Task: estimate the r2SCAN result for Ti$_{2}$TaC$_{2}$N (space group No. 194).
Answer: bulk modulus K 295 GPa

Q: What does r²SCAN+rVV10 give for ordered Ga$_{3.5}$Al$_{3.5}$O$_{9}$ (space group No. 155)?
A: The enthalpy of formation is -2.59 eV atom⁻¹.

Q: What does r²SCAN+U+rVV10 give for MoSiO$_{5}$ (space group No. 85)?
A: The bulk modulus K is 51 GPa.

Q: What does r²SCAN+rVV10 give for Ca$_{15}$Mg$_{6}$Sb$_{4}$As$_{2}$S$_{12}$ (space group No. 12)?
A: The bulk modulus K is 55 GPa.

Task: estimate the r2SCAN result for PdIn (space group No. 12).
Answer: enthalpy of formation -0.57 eV atom⁻¹
Experiment gives PdIn (Pm-3m) a formation enthalpy of -122.8 kJ/mol (powder, 320 K, liquid-tin solution calorimetry).

Task: estimate the r²SCANh result for Lu$_{15}$MgTi$_{7}$SbO$_{40}$ (space group No. 1).
Answer: theoretical density 7.04 g/cm^3 and energy above the convex hull of competing phases 74 meV per atom

Task: estimate the r2SCAN result for ScHf3N4Te2 (space group P-3m1).
Answer: theoretical density 8.92 g/cm^3, atomisation energy per atom 6.32 eV atom⁻¹ and DOS at the Fermi level 0.12 per eV per atom

Q: What does r2SCAN give for Sc$_{12}$Co$_{6}$Pb (space group No. 204)?
A: The mean atomic volume is 19.2 Å^3/atom.

Task: estimate the r2SCAN result for the (11-21) surface of Ba3NTe (space group P63/mmc).
Answer: surface energy γ 0.14 J/m²

Q: What does r2SCAN give for a V$_{5}$B$_{6}$(010) slab (space group No. 65)?
A: The surface energy γ is 3.94 J/m².

Q: What does r2SCAN give for HgCdZn2Ti9N8 (space group P2/m)?
A: The mean atomic volume is 11.5 Å^3/atom.

Task: estimate the r²SCANh result for Ag15CuNbP15N32 (space group P1).
Answer: calculated energy band gap 2.80 eV

Task: estimate the r2SCAN result for KPt2AgAu2 (space group Cmmm).
Answer: theoretical density 12.50 g/cm^3, energy above the convex hull of competing phases 152 meV per atom, atomisation energy per atom 3.72 eV atom⁻¹ and DOS at the Fermi level 0.42 per eV per atom

Task: estimate the r²SCAN+rVV10 result for Nb$_{2}$CSe$_{2}$ (space group No. 186).
Answer: enthalpy of formation -0.89 eV atom⁻¹

Q: What does HSE06 give for K$_{2}$Zn$_{6}$O$_{7}$ (space group No. 136)?
A: The calculated lowest direct bandgap is 2.57 eV.

Task: estimate the r2SCAN result for Zr$_{7}$Pb$_{2}$C$_{6}$ (space group No. 166).
Answer: calculated energy band gap 0.00 eV

Task: estimate the r2SCAN result for the (100) surface plane of cubic CoAlF6 (space group Fm-3m, no. 225).
Answer: surface energy γ 0.94 J/m²

Q: What does r²SCAN+rVV10 give for RbMg2BiTe (space group Pnma)?
A: The mean atomic volume is 34.8 Å^3/atom.

Task: estimate the PBEsol result for a W$_{2}$OsN(0001) slab (space group No. 187).
Answer: surface energy γ 2.80 J/m²

Task: estimate the r2SCAN result for Sr$_{4}$CuFeO$_{8}$ (space group No. 65).
Answer: magnetic moment 0.00 Bohr magnetons per atom

Task: estimate the r2SCAN result for a K$_{4}$Hf$_{3}$Ti$_{9}$N$_{16}$(001) slab (space group No. 1).
Answer: surface energy γ 0.43 J/m²

Task: estimate the HSE06+D3 result for BiCuP$_{2}$Se$_{6}$ (space group No. 163).
Answer: enthalpy of formation -0.22 eV atom⁻¹

Q: What does PBEsol give for Th$_{4}$HfGe$_{3}$ (space group No. 140)?
A: The calculated energy band gap is 0.00 eV.

Q: What does r2SCAN give for Fe3Ni20B6 (space group Fm-3m)?
A: The mean atomic volume is 9.6 Å^3/atom.